First-principles data

At the QSGW level, zincblende zinc(II) oxide (under uniaxial strain of +1.2% in the [001] direction) shows a calculated VBM–CBM gap of 3.82 eV. Experiment gives unstrained ZnO (zinc blende, F-43m) a band gap of 3.27 eV.
According to HSE06, trigonal CoPtW2P4 in No. 164 (constrained to the CoNiW2P4 lattice) has a calculated VBM–CBM gap of 0.00 eV.
At the optB88-vdW level, orthorhombic TaNb2HfN4 in No. 25 (constrained to the TaNb2VN4 lattice) shows a calculated VBM–CBM gap of 0.00 eV.
At the GW (G₀W₀@r²SCAN) level, rhombohedral BeCd3TeS3 in No. 160 shows a calculated VBM–CBM gap of 2.26 eV.
At the PBEsol level, rhombohedral Li2NaInCl6 in No. 146 (-2.4% biaxial strain parallel to (10-10), zero out-of-plane strain) shows a calculated VBM–CBM gap of 3.71 eV.
At the DD-r²SCANH level, monoclinic Ga2Si2O7 in No. 12 shows a calculated VBM–CBM gap of 7.34 eV.
At the HSE06+D3(BJ) level, trigonal AlPSiS in No. 156 shows a calculated VBM–CBM gap of 1.68 eV.
At the r²SCAN+rVV10 level, Sn2S3 in C2/m shows a calculated VBM–CBM gap of 0.38 eV. Measurements on Sn2S3 (Pnma) find a band gap of 1.1 eV (single crystal, XPS and inverse photoemission).
At the r2SCAN level, orthorhombic BaHfRhP2 in No. 22 shows a calculated VBM–CBM gap of 0.00 eV.
At the SCAN+rVV10 level, tetragonal ZrNbCO in No. 123 shows a calculated VBM–CBM gap of 0.00 eV.
According to DSH, rhombohedral NaAlPb2O6 in No. 146 has a calculated VBM–CBM gap of 2.53 eV.
According to HSE06, tetragonal Mg2CdZn2Se5 in No. 119 has a calculated VBM–CBM gap of 2.55 eV.
At the LDA level, BeZnTe2 in R3m (+4.5% biaxial strain in the (0001) plane) shows a calculated VBM–CBM gap of 1.48 eV.
According to r2SCAN, tetragonal Ti3NbC2N2 in No. 99 (constrained to the Ti3VC2N2 lattice) has a calculated VBM–CBM gap of 0.00 eV.
At the MS0 level, ZrNbSn in I4/mmm (+3% biaxial strain in the (110) plane) shows a calculated VBM–CBM gap of 0.00 eV.
At the DD-RSH-CAM level, monoclinic NaLiLaScTe4 in No. 10 shows a calculated VBM–CBM gap of 1.78 eV.
At the HSE06 level, K3HF2 in Immm shows a calculated VBM–CBM gap of 5.39 eV.
According to r2SCAN, tetragonal AlBN2 in No. 115 (under uniaxial strain of -4.5% in the [100] direction) has a calculated VBM–CBM gap of 2.66 eV.
At the HISS+SOC level, cubic titanium trialuminide shows a calculated VBM–CBM gap of 0.00 eV. Measurements on TiAl3 (phase not stated) find a band gap of 0 eV (metallic, no gap).
At the TM level, Ti4IrAu in P4/mmm shows a calculated VBM–CBM gap of 0.00 eV.
According to rev-vdW-DF2, 2H-molybdenum(IV) telluride ([11-20] axis strained by +1%, remaining dimensions unchanged) has a calculated VBM–CBM gap of 0.64 eV. Measurements on unstrained MoTe2 (2H, P63/mmc) find a band gap of 1.0 eV (bulk, indirect).
According to BLYP, tetragonal ordered Hf0.5Ti0.5O2 in No. 113 has a calculated VBM–CBM gap of 2.18 eV. As measured, Hf0.5Ti0.5O2 (orthorhombic, Pbcn) has an optical gap of 3.42 eV (film, annealed, indirect allowed transition, XPS Hf:Ti 0.38:0.62, optical absorption).
At the LDA level, trigonal GaB5P6 in No. 157 shows a calculated VBM–CBM gap of 0.99 eV.
According to TASK, monoclinic ordered Si0.5Sn0.5 in No. 8 has a calculated VBM–CBM gap of 0.21 eV.
At the B1WC level, ScAlPAs in R3m (-0.5% biaxial strain in the (11-20) plane) shows a calculated VBM–CBM gap of 1.70 eV.
According to HISS, orthorhombic RbHPo in No. 38 has a calculated VBM–CBM gap of 0.00 eV.
At the r2SCAN level, tetragonal MgTiZr2C in No. 123 shows a calculated VBM–CBM gap of 0.00 eV.
At the r2SCAN level, rhombohedral ordered In0.75Ga0.25N in No. 160 (remark: doubtful: the gap is so narrow that the bands may be crossed or inverted) shows a calculated VBM–CBM gap of 0.13 eV.
At the LDA (VWN) level, tetragonal TiMo2Pt in No. 131 shows a calculated VBM–CBM gap of 0.00 eV.
At the HSE06 level, rhombohedral ZnMg3S3Se in No. 160 shows a calculated VBM–CBM gap of 3.31 eV.
At the MGGAC level, epsilon-titanium(II) oxide (-1.6% equibiaxial strain in (10-10)) shows a calculated VBM–CBM gap of 0.00 eV.
According to r²SCAN0, tetragonal LiFeBr4 in No. 82 has a calculated VBM–CBM gap of 4.23 eV.